1. Ni3Fe (space group R-3m), (11-20) surface, 4.9 Å film: DFT-r2SCAN net magnetization 1.34 μ_B/atom
2. Sc3RhNi2Ge3 (space group Amm2): DFT (LDA) (remark: doubtful: it includes the strain energy of another functional's geometry) E_f -0.91 eV atom⁻¹
3. hexagonal SrPd₃Au₂ (space group P6/mmm), point defect La_Sr, 1 in every 6 substituted: DFT-r2SCAN unit-cell parameter a 5.517 Å, lattice constant c 4.468 Å, mean dopant–neighbour distance over the 18 closest atoms 3.416 Å, atomic volume change ΔΩ/Ω0 -0.159 %
4. tetragonal Co₃Ni₂Si₅ (space group P4/mmm): DFT-r2SCAN cell volume per atom 10.6 Å³ per atom
5. orthorhombic LiMnO₂ (lithium manganese(III) oxide) (space group Fddd): PBEsol+SOC maximum local spin moment 3.442 μ_B, maximum absolute site-resolved orbital moment m_orb 0.001 μ_B; vs measured: LiMnO2 (Pmmn): ordered moment 3.69 μB (for Mn, at 11 K, by neutron diffraction, on a powder)
6. tetragonal Y₄PtIn₃ (space group P4/mmm), point defect Ag_Pt, 1 in every 4 substituted: r2SCAN+SOC DOS within ~0.4 eV of EF 0.550 states/eV per atom
7. (112̄0)-oriented trigonal LaYCu₂Si₂ surface (space group P3̄m1), 6.2 Å thick film: PET-OMat-S (machine-learned potential) (remark: doubtful: the cells may differ in a second way, such as a distortion that only some of them made, so their differences needn't come from the stated change) specific surface energy 1.41 J m⁻²
8. pyrochlore calcium pyroantimonate, point defect Ge_Sb, 1 in every 8 substituted: DFT-r2SCAN maximum local spin moment 0.235 μ_B
9. Hf2V3Fe (space group R-3m): optB88-vdW DOS within ~0.4 eV of EF 1.049 states/eV per atom
10. Ti5VC3 (space group Cmmm): vdW-DF2 DOS within ~0.4 eV of EF 0.726 states/eV per atom
11. (100)-oriented tetragonal SrMgIn₃ surface (space group I4̄m2), 4.7 Å thick film: WC theoretical band gap Eg 0.00 eV
12. trigonal RuNiSi (space group P3m1), point defect Pt_Ru (next to 5 Ni, 3 Ru and 6 Si), dopant: Pt, 25%: optPBE-vdW DOS within ~0.4 eV of EF 0.565 states/eV per atom
13. monoclinic In₂Te₃ (indium(III) telluride) (space group C2/m), 2D sheet, 1 layer thick: HSE06+D3 average nearest-neighbor distance 2.787 Å, thickness d from the bottommost to the topmost atom 5.231 Å, unit-cell parameter a 4.229 Å, cell length b 11.27 Å
14. monoclinic CaC₂N₂S₂ (space group C2/c), point defect Y_Ca, dopant: Y, 12.5%: DFT-PBEsol theoretical largest eigenvalue gap in the neighborhood of the Fermi level 2.912 eV, theoretical energy gap between occupied and unoccupied states 0.000 eV
15. monoclinic In₂Al₃P₅ (space group Cm), point defect In_P[0] (site 5 of 5), relative to the pure elements, supercell of 30 atoms: DFT-HSE06 (remark: doubtful: it includes the strain energy of another functional's geometry) energy of formation 4.31 eV
16. rhombohedral YPt₄Ga₂Al (space group R3̄m), point defect In_Al, 1 in every 4 substituted: PET-OMat-S (machine-learned potential) substitutional energy 1.92 eV
17. PdCu5 (space group Cmmm), (100) surface, 5.5 Å film: MEAM (force field) specific surface energy 1.46 J m⁻²
18. ScZrS3 (space group P-6c2): DFT-HSE06 theoretical band gap Eg 0.00 eV
19. cubic LaYRuCu (space group F4̄3m): DFT-r2SCAN unit-cell parameter a 7.015 Å, density 7.550 g/cc, average nearest-neighbor distance 3.038 Å, minimum interatomic distance 3.038 Å
20. monoclinic Hf₄Zr₂CN₅ (space group C2/m), point defect P_N (site 2 of 3), 1 in every 15 substituted: MACE-MPA-0 (machine-learned potential) substitutional energy 2.58 eV
21. LaZrNO2 (space group Pnma), neutral N interstitial, 40-atom cell, from the pure elements: BEEF-vdW (remark: doubtful: it includes the strain energy of another functional's geometry) energy of formation 1.68 eV
22. monoclinic Ge₃Si₁₁ (space group Cm), point defect Mg_Si (site 4 of 11), dopant: Mg, 9.09%: DFT-r2SCAN unit-cell parameter a 17.69 Å, cell length b 3.859 Å, lattice constant c 9.643 Å, mean dopant–neighbour distance over the 4 closest atoms 2.627 Å, atomic volume change ΔΩ/Ω0 4.293 %
23. rhombohedral Mg₃ZrCu₄ (space group R3̄m), point defect Mo_Zr, 1 in every 4 substituted: r2SCAN+SOC DOS within ~0.4 eV of EF 0.417 states/eV per atom
24. trigonal Zr₄Sn₂CN (space group P3̄m1): BLYP DOS within ~0.4 eV of EF 0.433 states/eV per atom